DFT results

At the PBEsol level, a (100) surface slab of Sc2Al3Ge2 (thickness: approx. 10 Å, indexing: ordered cell, substitution: Mg for outermost Al) shows an average DOS within approximately ±0.2 eV of the Fermi level of 0.406 states/eV per atom.
According to r²SCAN+D3(BJ)-ATM, the (110) facet of GaAlNP (space group Pmc2_1, orthorhombic) (15.2 Å thick layer) has an EA of 4.0 eV.
According to r²SCAN+rVV10, a Pt_{i}^{×} center in HfNbPtS6 (space group P3m1, trigonal) (periodic cell with 36 atoms) has an average DOS within approximately ±0.4 eV of the Fermi level of 0.256 states/eV per atom.
According to HSE06, a P_{Te} center (site 3 of 4) in MgZn6S3Te4 (space group Cm, monoclinic) (substituted fraction x = 1/12) has a calculated maximum gap around the Fermi energy of 1.910 eV and a calculated energy gap between occupied and unoccupied states of 0.000 eV.
In the lab, PtSi (Pnma) shows a volume of 14.95 Å³/atom (diffraction). At the PET-OMAD-S (machine-learned potential) level, orthorhombic PtSi (space group Pnma, orthorhombic) shows an average volume per atom of 15 Å³/atom.
At the LDA level, an As_{i}^{×} center in Sc5TiAs6 (space group C2/m, monoclinic) (periodic cell with 36 atoms) shows an average DOS within approximately ±0.4 eV of the Fermi level of 0.366 states/eV per atom.
At the HSE06 level, a Ga_{Sb}^{×} center (site 4 of 4) in In5GaAs2Sb4 (space group P1, triclinic) (periodic cell with 36 atoms) shows a calculated energy gap between occupied and unoccupied states of 0.000 eV.
According to DD-r²SCANH, GeSi5C5Sn (space group P3) has a calculated maximum gap around the Fermi energy of 2.727 eV and a calculated energy gap between occupied and unoccupied states of 2.727 eV.
At the PBEsol level, ScPdCu4 (space group F-43m) shows a formation enthalpy of -0.3 eV/atom.
According to r2SCAN, Ti5In4Al (space group P4/mmm, tetragonal) has a formation enthalpy of -0.3 eV/atom.
At the r2SCAN level, As substituting for Bi in InBi (space group P4/nmm) (1 in 16) (remark: doubtful: it relaxed to a cell whose proportions differ from the given one's by over 8%) shows an average DOS within approximately ±0.4 eV of the Fermi level of 0.295 states/eV per atom.
According to r2SCAN, Sr2Ca3Pd2 (space group P-1, triclinic) has an average DOS within approximately ±0.4 eV of the Fermi level of 0.547 states/eV per atom.
According to r2SCAN, KCNSe (space group P21/c) has a calculated VBM–CBM gap of 4.3 eV.
At the PBEsol level, the (110) facet of Ta5Mo3 (space group P4/mmm, tetragonal) (9.1 Å thick layer) shows an average DOS within approximately ±0.2 eV of the Fermi level of 0.857 states/eV per atom.
At the HSE06 level, the (10-11) surface of Mn3Ga4 (space group R-3m) (10.6 Å film) (remark: doubtful: it includes the strain energy of another functional's geometry) shows a surface energy per unit area of 0.6 J m⁻².
At the WC level, ScAlGe (space group I4/mmm, tetragonal) shows an average DOS within approximately ±0.2 eV of the Fermi level of 0.416 states/eV per atom.
At the PBEsol+SOC level, a (010) surface slab of La3RuSn (thickness: approx. 7 Å, indexing: ordered cell, substitution: Lu for outermost La) shows a work function of 3.1 eV.
According to PBEsol, TiMoCN (space group P-3m1, trigonal) has an average DOS within approximately ±0.4 eV of the Fermi level of 0.483 states/eV per atom.
According to SOGGA11, a Ge_{Ga} center (site 1 of 3) in Ga5AlN6 (space group Pmm2, orthorhombic) (substituted fraction x = 1/20) (remark: doubtful: it includes the strain energy of another functional's geometry) has a substitution energy E_sub of 1.7 eV.
According to SevenNet-0 (machine-learned potential), Sc2CuAgO4 (space group C2/m, monoclinic) has a compression modulus of 127 GPa.
According to PBEsol, the (101) facet of CeCuOTe (space group P4/nmm, tetragonal) (11.1 Å thick layer) has a work function of 3.5 eV.
According to PBEsol, a Ni_{Al} center in BaLaAl2Ge2 (space group P-3m1, trigonal) (substituted fraction x = 1/8) has an average DOS within approximately ±0.4 eV of the Fermi level of 0.489 states/eV per atom.
At the PBEsol level, a Sn_{i}^{×} center in Ti6GaSn2 (space group P31m, trigonal) (periodic cell with 27 atoms) shows a max. displacement of host atoms of 1.613 angstrom.
At the PBEsol level, LiTa3O8 (space group P2_1/c, monoclinic) shows an average electronic part of the relative permittivity of 5.133 and a long-wavelength refractive index n∞ averaged over polarisation directions of 2.266.
At the BLYP level, Ir substituting for Sn in α-SnS (space group Pnma) (1 in 16) (remark: doubtful: it includes the strain energy of another functional's geometry) shows a substitution energy E_sub of 2.4 eV.
Experiment gives MoTe2 (P63/mmc) an ionisation energy of 4.9 eV ((0001) face, photoemission). At the rVV10 level, a sheet of MoTe2 (space group P-6m2) (2 layers) shows an IP of 5.0 eV.
According to HSE06, the (110) facet of Rb2PdH2 (space group I4/mmm, tetragonal) (9.0 Å thick layer) has an EA of 1.5 eV.
At the PBEsol level, a Re_{Mn} center in Mn3Co8Si5 (space group Pm-3m, cubic) (substituted fraction x = 1/6) (remark: doubtful: the average over energy may be far from the value at the Fermi level itself, and can even change the other way) shows an average DOS within approximately ±0.4 eV of the Fermi level of 0.534 states/eV per atom and a spin polarization P close to the Fermi level of -7.12 %.
According to v2-sregTM, the (11-20) facet of SrPt2Ge (space group P6_3/mmc, hexagonal) (10.8 Å thick layer) has a work function of 3.8 eV.
According to PBEsol+DMFT, a V_{Sb}^{×} center in Ca2Pd3Sb2 (space group C2/m, monoclinic) (periodic cell with 28 atoms) has a highest long-lived on-site d-electron moment in the paramagnetic (PM) phase of 0.015 μ_B and a largest instantaneous d-electron local moment of 0.617 μ_B.
According to mBEEF, the (10-10) surface of Rb2NaRhCl6 (space group P-3m1) (6.0 Å film) (remark: doubtful: it includes the strain energy of another functional's geometry) has a surface energy per unit area of 0.1 J m⁻².
According to HSE06, Ag substituting for Mg in MgY4Ga3 (space group P4/mmm) (1 in 4) has an average DOS within approximately ±0.4 eV of the Fermi level of 0.437 states/eV per atom.